Simulation summary

[r2SCANh] BaAl(BO₃)F₂ (P6̄2c, no. 190): calculated minimum direct band gap = 8.31 eV, calculated SOC-corrected band gap = 8.18 eV, density = 4.50 g/cm^3, energy above the convex hull of competing phases = -20 meV per atom [measured: optical gap = 7.52 eV (UV absorption edge)]
[HSE06, on the structure from r2SCAN] calcium ruthenium oxide (Ca₃Ru₂O₉) (P1̄, no. 2): ε∞ (HSE06) = 4.45
[isotropic Eliashberg theory in r2SCAN] Ti₈ON₇ (Fm3̄m, no. 225): isotropic Eliashberg Tc = 8.3 K
[vdW-DF3-opt2] ZrBi (Cmcm): formation enthalpy = -0.42 eV/atom
[r2SCAN+rVV10] RbSeO₂F (P2₁/m, no. 11): density = 3.69 g/cm^3, energy above the convex hull of competing phases = -24 meV per atom, atomization energy per atom = 3.71 eV/atom
[Boltzmann equation in r2SCAN+U] bismuth copper iron oxide (Bi₂CuFeO₆) (R3, no. 146): wave-like tunneling fraction of the lattice thermal conductivity at 300 K from the Boltzmann transport equation with r2SCAN+U = 13.49 %, r2SCAN+U BTE mode-averaged phonon linewidth normalized by frequency at 300 K = 4.42 %
[DFT (r2SCAN)] stannite Cu₂FeSnS₄: maximum magnetic moment on an individual atom = 3.23 μB, μ_0M_s = 0.00 T, energetic preference for ferromagnetism over the lowest-lying alternative ordering = -18 meV per magnetic atom
[r2SCAN+rVV10] mercury vanadium oxide (HgVO₃) (P1̄, no. 2): κ_lat along the highest-conductivity axis (T = 300 K, r2SCAN+rVV10) = 3.6 W m⁻¹ K⁻¹
[DFT (r2SCAN)] Pd2Ag (Immm): density = 11.34 g/cm^3, energy above the convex hull of competing phases = 21 meV per atom, atomization energy per atom = 3.72 eV/atom, N(EF) = 0.84 per eV per atom
[r2SCAN+rVV10] Ag₇Te₃S (Cm, no. 8): total magnetic moment per atom = 0.00 μ_B/atom
[DFT (PBEsol)] Hf4GaC2 (Cmcm): phonon-limited electrical resistivity at 300 K in the lowest-resistivity direction = 20.91 μΩ cm, maximum-to-minimum directional resistivity ratio = 2.57, ρph(77 K) from Ziman's resistivity formula = 4.53 μΩ cm, phonon-limited temperature coefficient of resistivity α (300 K) = 0.402 % per K, Drude scattering time τ at 300 K = 11.7 fs, DFT-PBEsol intraband plasma frequency = 3.63 eV
[HSE06, on the structure from r2SCAN] Gd₂O₂Te (I4/mmm, no. 139): ε_inf = 6.26